First-principles data

At the LDA level, TaWSe3Te (P3m1) (+3% shear strain between [0001] and [1-100]) shows an electronic density of states near the Fermi level (within about 0.2 eV) of 0.682 states/eV per atom, an energy relative to the unstrained structure of 0.789 meV/atom and a stress in shear of 0.361 GPa.

According to LDA (VWN), 1T-NbTe2 has an electronic density of states near the Fermi level (within about 0.2 eV) of 0.731 states/eV per atom and an average Fermi velocity of 4.044 10⁵ m/s.

According to r²SCAN, Fe5Ga (C2/m) (uniaxial strain ∥ [010]: +1.6%) has an electronic density of states near the Fermi level (within about 0.2 eV) of 0.493 states/eV per atom, an electron spin polarization in an energy window around EF of -23.57 %, a highest spin magnetic moment among all atomic sites of 2.739 μ_B, an energy relative to the unstrained structure of 2.353 meV/atom and a σ (uniaxial, tension positive) of 3.820 GPa.

At the r²SCAN level, LaAgNiZn (R3m) shows an electronic density of states near the Fermi level (within about 0.2 eV) of 0.622 states/eV per atom and an average Fermi velocity of 4.477 10⁵ m/s.

According to HSE06, Fe2CoMn2Ni (P4mm) (on the lattice of Fe2CoPt2Ni) has an electronic density of states near the Fermi level (within about 0.2 eV) of 0.423 states/eV per atom, an electron spin polarization in an energy window around EF of -43.30 % and a highest spin magnetic moment among all atomic sites of 4.019 μ_B.

According to HSE12s, Nb4RuAlC2 (P-6m2) has an electronic density of states near the Fermi level (within about 0.2 eV) of 0.378 states/eV per atom.

According to LDA, LaCoP (I4_1md) has an electronic density of states near the Fermi level (within about 0.2 eV) of 0.999 states/eV per atom.

At the HSE06 level, AgPdSn (Imm2) shows an electronic density of states near the Fermi level (within about 0.2 eV) of 0.261 states/eV per atom and an average Fermi velocity of 11.39 10⁵ m/s.

According to HSE06, NbRh2Al3 (P4/mmm) (-2% (001) biaxial strain) (remark: doubtful: the k-mesh, or the interpolation on it, may be too coarse) has an electronic density of states near the Fermi level (within about 0.2 eV) of 0.305 states/eV per atom.

According to AM05, WMoTiC3 (P-6) has an electronic density of states near the Fermi level (within about 0.2 eV) of 0.707 states/eV per atom.

According to optB86b-vdW, CuRhPt2Al4 (P4mm) has an electronic density of states near the Fermi level (within about 0.2 eV) of 0.360 states/eV per atom.

According to OFR2, Ti2InN (R-3m) has an electronic density of states near the Fermi level (within about 0.2 eV) of 0.567 states/eV per atom, an average Fermi velocity of 2.608 10⁵ m/s and an energy relative to the P63/mmc phase of 34.64 meV/atom.

At the HSE06 level, Nb2Ta3 (C2/m) shows an electronic density of states near the Fermi level (within about 0.2 eV) of 1.099 states/eV per atom.

According to r2SCAN+rVV10, marcasite-type NiSe2 has an electronic density of states near the Fermi level (within about 0.2 eV) of 0.593 states/eV per atom.

At the LDA level, Zr5TaSi4 (P4/m) shows an electronic density of states near the Fermi level (within about 0.2 eV) of 0.613 states/eV per atom.

According to HSEsol, ThCr2Si2-type LaNi2As2 has an electronic density of states near the Fermi level (within about 0.2 eV) of 0.289 states/eV per atom.

At the MS-B86bl level, WAs2 (C2/m) (+1% biaxial strain parallel to (001), zero out-of-plane strain) shows an electronic density of states near the Fermi level (within about 0.2 eV) of 0.387 states/eV per atom, an energy relative to the unstrained structure of 3.714 meV/atom and an average of the two in-plane principal stresses (tension taken as positive) of 3.499 GPa.

At the PBEsol level, LuNi2B2C (I4/mmm) (+1.5% strain along [001], no Poisson relaxation) shows an electronic density of states near the Fermi level (within about 0.2 eV) of 0.513 states/eV per atom, an intraband plasma frequency ωp (isotropic average) of 4.661 eV, an in-plane Drude plasma frequency of 4.682 eV, a Drude plasma energy ħω_p along the c axis of 4.620 eV, a bulk resistivity × MFP, directional mean of 9.627 10⁻¹⁶ Ω m² and an ab-plane ρ × λ of 9.721 10⁻¹⁶ Ω m². Measurements on LuNi2B2C (I4/mmm) find a plasma energy of 3.3 eV (in the basal plane, at room temperature, by infrared reflectance, on a single crystal). Measurements on unstrained LuNi2B2C (I4/mmm) find a plasma energy of 4 eV (quoted from Bommeli et al. 1997) and a plasma energy of 4 eV (single crystal).

According to r2SCAN+SOC, Ta3Tl (P4/mmm) has an electronic density of states near the Fermi level (within about 0.2 eV) of 0.507 states/eV per atom and an average Fermi velocity of 3.767 10⁵ m/s.

At the r²SCAN level, BaRu2AsP (I4mm) shows an electronic density of states near the Fermi level (within about 0.2 eV) of 0.338 states/eV per atom, an intraband plasma frequency ωp (isotropic average) of 3.131 eV, an in-plane Drude plasma frequency of 3.442 eV, a Drude plasma energy ħω_p along the c axis of 2.389 eV, a bulk resistivity × MFP, directional mean of 25.18 10⁻¹⁶ Ω m² and an ab-plane ρ × λ of 21.69 10⁻¹⁶ Ω m².

According to rSCAN, Sc3Pt2 (P-3m1) has an electronic density of states near the Fermi level (within about 0.2 eV) of 0.493 states/eV per atom.

According to LDA, Ti2ZnGa3 (R-3m) (keeping the Zr2ZnGa3 lattice) has an electronic density of states near the Fermi level (within about 0.2 eV) of 0.693 states/eV per atom.

At the OFR2 level, ZrTiSe2Te2 (P3m1) (+1% uniaxial strain along [11-20]) shows an electronic density of states near the Fermi level (within about 0.2 eV) of 0.305 states/eV per atom.

According to LDA, AgAl3 (Cmcm) has an electronic density of states near the Fermi level (within about 0.2 eV) of 0.353 states/eV per atom.